According to DFT-PBEsol, Rb2MnF4 (space group I4/mmm) has an average volume per atom of 17.4 Å³/atom. At the DFT-PBE level, rock-salt VN (space group Fm-3m, #225) shows a K0 of 316 GPa. When VN (Fm-3m) is measured, the bulk modulus is 267.7 GPa (film, from elastic constants measured by line-focus acoustic microscopy). According to DFT-PBEsol, N1 Zr2 (space group P42/mnm, #136) has a formation enthalpy of -1.41 eV/atom. At the DFT-PBEsol level, CuS (space group P42/mmc) (+1.6% uniaxial strain along [100], other dimensions held) shows an electronic DOS in a window of about ±0.2 eV centered on the Fermi energy of 0.383 states/eV per atom, a ⟨vF⟩ of 6.342 10⁵ m/s and an elastic strain energy of 0.856 meV atom⁻¹. According to DFT-HSE06, TaNb2VO10 (space group P-4) (-3.6% biaxial strain in the (001) plane) has a computed smallest valence-to-conduction band gap at the same k-point of 3.793 eV. At the DFT-PBEsol level, Co1 Cu2 Ga1 (space group Fm-3m, #225) shows a lowest zone-centre optic mode frequency (negative when imaginary) of 176.5 1/cm. At the PET-OMat-S (machine-learned potential) level, ordered W0.5Mo0.5 (space group Amm2, #38) (+1.5% uniaxial strain along [010]) shows an elastic strain energy of 3.997 meV atom⁻¹ and a uniaxial tensile stress (negative in compression) of 5.391 GPa. According to PET-OMAD-S (machine-learned potential), half-Heusler MgCuSn has an average volume per atom of 19.4 Å³/atom. Experimentally, it has a volume of 20.09 Å³/atom (diffraction). According to SCAN, Co3 Pb1 Si2 Ti3 (space group P-62m, #189) (remark: doubtful: it includes the strain energy of another functional's geometry) has a formation enthalpy of -0.46 eV/atom. According to DFT-r2SCAN, Al1 As3 B2 (space group Amm2, #38) has a computed smallest valence-to-conduction band gap at the same k-point of 1.054 eV. At the PBE+D3(BJ) level, S (space group P3221) (+1.5% uniaxial strain along [1-100]) shows an average volume per atom of 23.6 Å³/atom. In experiments on unstrained S (Fddd), the volume is 25.76 Å³/atom (298 K, diffraction). At the DFT-PBE level, In4P2AsSb (space group P-42m) (remark: without LO-TO splitting) shows a highest optical phonon frequency at Γ of 278 1/cm.